Calculated properties

| Crystal | Symmetry | System | Method | Remark | Result | expt. |
|---|---|---|---|---|---|---|
| SiO2 | Ibam | - | DFT-r2SCAN | - | D_calc 2.42 g/cm3; energy above the lowest-energy combination of other phases 19 meV per atom; crystal binding energy relative to isolated atoms 6.45 eV atom⁻¹ | SiO2 (amorphous, fused quartz): density = 2200 kg/m³, or 2.2 g/cm³ (298 K); SiO2 (α-quartz, P3221): cohesive energy = 1859 kJ/mol (298 K, enthalpy of atomisation from thermochemical data) |
| GaAlSe3 | Cc | - | r²SCAN+rVV10 | - | bulk modulus B0 37 GPa | - |
| TaAsSe | Immm | - | r²SCAN+rVV10 | - | formation energy from the elements -0.64 eV atom⁻¹ | - |
| NaGaTe2 | Pna21 | - | DFT-r2SCAN | - | D_calc 4.21 g/cm3; energy above the lowest-energy combination of other phases 16 meV per atom; crystal binding energy relative to isolated atoms 2.82 eV atom⁻¹ | - |
| Mn3CoB4 | Amm2 | - | DFT-PBEsol | - | mean current spin polarization ⟨P⟩ (e-ph scattering only) 44 %; phonon-limited current spin polarization P, maximized over direction 65 %; magnitude of the mean spin polarization P of the phonon-limited conductivity 44 %; ρph(300 K) along the most conductive axis 36.12 μΩ-cm | - |
| ZrSnO4 | Pca21 | - | DFT-HSE06 | - | calculated band gap Eg 4.60 eV | - |
| Li2CN2(10-11) | R-3 | - | DFT-r2SCAN | - | specific surface energy 0.51 J/m^2 | - |
| RbKNaAlH2F4(001) | P42/mmc | - | r²SCAN+rVV10 | - | specific surface energy 0.55 J/m^2 | - |
| rhombohedral BaTiO3 | - | - | DFT-HSE06 | - | calculated Eg^dir 4.33 eV | BaTiO3 (tetragonal, P4mm): smallest direct gap = 3.05 eV (single crystal, 298 K, from k^2 extrapolation, optical absorption edge) |
| La2Cu2O5 | P-1 | temperature: 300 | Boltzmann equation in r²SCAN+U | without scattering by spins | κl,avg (300 K, phonon BTE, r2SCAN+U) 1.98 W/(m K); minimum over directions of the lattice thermal conductivity κl at 300 K from Boltzmann transport using r2SCAN with a Hubbard U correction 1.71 W/(m K); lattice thermal conductivity anisotropy κ_max/κ_min at 300 K (r2SCAN+U, BTE) 1.37 | - |
| PaNbO5 | Pbcm | element: O | harmonic phonons in HSE06 (as a correction to r²SCAN's) | - | one-dimensional root-mean-square displacement of oxygen at 0 K (HSE06) 0.0605 Å; one-dimensional root-mean-square displacement of oxygen at 298 K (HSE06) 0.092 Å | - |
| Ba2GaTaO6 | Fm-3m | temperature: 300 | Boltzmann equation in PET-MAD, on a structure that the potential relaxed and DFT didn't | - | MLIP-BTE fraction of phonon thermal conductivity arising from intermode tunneling at 300 K 4.35 %; relative weight of the four-phonon channel in the scattering of phonons that carry heat, from MLIP-based Boltzmann transport at 300 K 5.0 %; MLIP-BTE mean free path Λ50 at 50% thermal conductivity accumulation at 300 K 30.5 nm; aa component of the lattice thermal conductivity tensor at 300 K (phonon Boltzmann equation, ML interatomic potential) 9.59 W/(m K); κL along b at 300 K (BTE, MLIP) 9.59 W/(m K); lattice contribution to the c-axis thermal conductivity at 300 K from Boltzmann transport theory with a machine learning potential (MLP) 9.59 W/(m K) | - |
| PaRuSiP7 | P-3 | - | DFT-r2SCAN | - | calculated band gap Eg 0.55 eV | - |
| TiNi3H | Pm-3m | - | DFT-r2SCAN | - | root-mean-square Fermi speed ⟨v_F²⟩^(1/2) 1.45 10⁵ m/s; unscreened plasma frequency along a 2.71 eV; intraband plasma frequency for b-axis polarisation 2.71 eV; plasma energy along the c direction 2.71 eV | - |
| LiSnMoF6 | P-31c | - | r²SCAN+U | - | D_calc 4.34 g/cm3; energy above the lowest-energy combination of other phases 41 meV per atom | - |
| Li2HgSnTe4 | I-42m | temperature: 600, bands: hse06, carriers: electrons, doping: 19 | strained cells' levels (r²SCAN, without spin-orbit coupling) | - | deformation potential constant E1 for electrons 1.8 eV | - |
| Cu5NiGa2S8 | I-4m2 | wavelength: 555, thickness: 200 | r²SCAN, for the best-conducting or the mean polarisation | - | lowest plasmon energy (best-conducting or mean polarization) 2.03 eV | - |
| CuAuGaAlTe4 | I-4 | temperature: 600, bands: hse06, carriers: holes, doping: 19 | strained cells' levels (r²SCAN, without spin-orbit coupling) | - | valence-band deformation potential 1.8 eV | - |
| Mo2IrB6 | Cmcm | - | DFT-r2SCAN | - | D_calc 8.89 g/cm3; energy above the lowest-energy combination of other phases -11 meV per atom; crystal binding energy relative to isolated atoms 6.54 eV atom⁻¹; density of states at the Fermi level 0.21 per eV per atom | - |
| In4Sn3 | R-3m | - | DFT-r2SCAN | - | root-mean-square Fermi speed ⟨v_F²⟩^(1/2) 12.35 10⁵ m/s; unscreened plasma frequency along a 8.73 eV; intraband plasma frequency for b-axis polarisation 8.73 eV; plasma energy along the c direction 7.64 eV | - |
| YAlSe2Cl2 | P2/c | - | Meep, on r²SCAN with the gap of HSE06 | - | ER of the wire-grid polarizer (WGP) at 193 nm 36.2 dB; pass-axis transmittance of the wire grid at 193 nm 23 % | - |
| LiGaAl2SnAs4 | R3m | temperature: 300 | DFT-HSE06 | - | κL along the highest-κL direction (BTE, HSE06, 300 K) 16.38 W/(m K); average lattice thermal conductivity without isotope scattering at 300 K from the Boltzmann transport equation using HSE06 12.17 W/(m K); four-phonon scattering fraction for heat-carrying phonons at 300 K (BTE, HSE06) 11.9 %; MFP below which phonons contribute 50% of κ_lat at 300 K (HSE06, BTE) 102.9 nm; HSE06 lattice thermal conductivity in the a direction at 300 K from the phonon BTE 16.38 W/(m K); b-axis lattice thermal conductivity at 300 K (HSE06, phonon BTE) 16.38 W/(m K) | - |
| Na2MgSn | P63/mmc | temperature: 600, bands: hse06, carriers: holes, doping: 19 | strained cells' levels (r²SCAN, without spin-orbit coupling) | - | valence-band deformation potential 1.8 eV | - |
| ZnAl2As2S | Cmc21 | temperature: 300 | DFT-r2SCAN | - | κL along c at 300 K (r2SCAN-BTE) 19.47 W/(m K) | - |
| IrGaSi | Cmce | - | DFT-r2SCAN | - | D_calc 10.72 g/cm3; energy above the lowest-energy combination of other phases -2 meV per atom; crystal binding energy relative to isolated atoms 5.46 eV atom⁻¹ | - |
| schafarzikite-type MgSb2O4 | - | temperature: 300 | Boltzmann equation in r²SCAN | - | average κL at 300 K (BTE, r2SCAN) 4.30 W/(m K); lattice thermal conductivity along the least conductive direction at 300 K (BTE, r2SCAN) 3.43 W/(m K); ratio of maximum to minimum directional lattice thermal conductivity at 300 K from the Boltzmann transport equation with the r2SCAN functional 1.77; average phonon broadening relative to mode frequency at 300 K from the BTE with the r2SCAN functional 1.70 %; wave-like tunneling fraction of the lattice thermal conductivity at 300 K from the Boltzmann transport equation with r2SCAN 7.00 % | - |
| K3WN3 | Cmcm | - | DFT-r2SCAN | - | bulk modulus B0 54 GPa | - |
| chalcopyrite ZnSiSb2 | - | - | DFT-HSE06 | - | calculated Eg^dir 1.39 eV | - |
| BP | P63mc | - | DD-RSH-CAM | - | calculated band gap Eg 2.02 eV | BP (F-43m): band gap = 2.2 eV (powder, optical spectroscopy) |
| Ca2BeH2F4(114) | I-42m | - | r²SCAN+rVV10 | perhaps lowered by a distortion | specific surface energy 0.51 J/m^2 | - |
| MgAl2SnSb4 | I-4 | - | DFT-HSE06 | - | calculated band gap Eg 0.87 eV | - |
| TiWC2 | P63/mmc | - | DFT-r2SCAN | - | formation energy from the elements -0.60 eV atom⁻¹ | - |